Cs2AgInCl6 double perovskite | r2SCAN meta-GGA | computed minimum direct band gap 1.565 eV
Mg3Ti2O7 (Cmc21) | HSE06 hybrid DFT | computed minimum direct band gap 4.458 eV
Al3GaP4 (P-43m), +1.6% biaxial strain in the (111) plane | HSE06@PBE | computed minimum direct band gap 2.188 eV
chalcopyrite AgGaS2 (I-42d) | HSE06@PBE | computed minimum direct band gap 2.168 eV; vs experiment: band gap = 2.7 eV (77 K, photoluminescence excitation)
Zn5S3Te2 (C2), +2% uniaxial strain along [010] | r2SCAN meta-GGA | computed minimum direct band gap 2.075 eV
argutite (GeO2), at 4 GPa | rSCAN | computed minimum direct band gap 2.464 eV; vs experiment: GeO2 (rutile, P42/mnm) at ambient pressure: band gap = 4.68 eV
TiGe2O6 (C2), +3% uniaxial strain along [001], other dimensions held | GGA-PBEsol | computed minimum direct band gap 4.154 eV
ST12 Ge | GGA-PBE | computed minimum direct band gap 0.282 eV
Ge2ZrSnO6 (Fm-3m) | GGA-PBE | computed minimum direct band gap 1.480 eV
YScInN3 (P3m1), -2% uniaxial strain along [0001] | GW (G0W0 from PBE) | computed minimum direct band gap 2.949 eV
HfSnS4 (P-3m1), -1.6% uniaxial strain along [11-20] | r2SCAN+D3(BJ) | computed minimum direct band gap 1.941 eV
Sc5GaN6 (P2/m) | GGA-PBEsol | computed minimum direct band gap 0.220 eV
rutile NiF2 (P42/mnm) | GGA-PBEsol | computed minimum direct band gap 1.142 eV; vs experiment: band gap = 9.0 eV
WSSe, two-dimensional (2D) nanosheet | HSE06@PBE | computed minimum direct band gap 2.247 eV
YSc2InN4 (P2/m), +1.5% shear strain between [100] and [010] | r2SCAN+D3(BJ) | computed minimum direct band gap 1.174 eV
WSi3O8 (C2), +2% uniaxial strain along [001] | GGA-PBEsol | computed minimum direct band gap 1.355 eV
Cu2InGaTe4 (I-4) | vdW-DF2 | computed minimum direct band gap 0.241 eV; vs experiment: Cu2InGaTe4 (alloy, I-42d): band gap = 1.27 eV (film, optical absorption)
Zn6SSe5 (P3m1) | HSE06@PBE | computed minimum direct band gap 2.442 eV
Rb2PdCl4 (P4/mmm) | HSE06 hybrid DFT | computed minimum direct band gap 3.112 eV
ordered PbSe0.5Te0.5 (P-4m2) | HSE06 hybrid DFT | computed minimum direct band gap 1.295 eV; vs experiment: PbSe0.5Te0.5 (alloy, Fm-3m): band gap = 0.3 eV (300 K, optical gap)
Y2O3 (P6/mmm), started as P-62m | HSE06@PBE | computed minimum direct band gap 3.963 eV; vs experiment: Y2O3 (Ia-3): band gap = 5.6 eV (approximate)
SbTaN2O (Fmmm) | PBE0@PBE (remark: doubtful: the step to a band edge, which was taken from another method's bands, may not hold here) | computed minimum direct band gap 1.437 eV
niningerite (MgS), +3.6% shear strain between [001] and [110] | B3LYP | computed minimum direct band gap 5.014 eV
wurtzite GaN (P63mc), +3% biaxial strain in the (0001) plane | HSE06@PBE | computed minimum direct band gap 2.477 eV; vs experiment: unstrained GaN (hexagonal, P63mc): band gap = 3.45 eV